First-principles data

ordered MoS1.25Se0.75 (space group P3m1, trigonal), -1% (0001) biaxial strain by GFN1-xTB (tight binding) (remark: doubtful: it relaxed to a cell whose proportions differ from the given one's by over 8%) → E_strained − E_unstrained 2.020 meV per atom, direction-averaged in-plane stress σip (positive for tension) -1.762 GPa
ZrS2 (space group Pca21, orthorhombic), +1.5% strain applied along the [100] axis by PBEsol (remark: without LO-TO splitting) → highest Γ-point phonon frequency 371 cm⁻¹; vs measured: unstrained ZrS2 (1T trigonal (phase I), P-3m1): highest zone-centre phonon = 332.7 cm⁻¹ (powder, Raman scattering)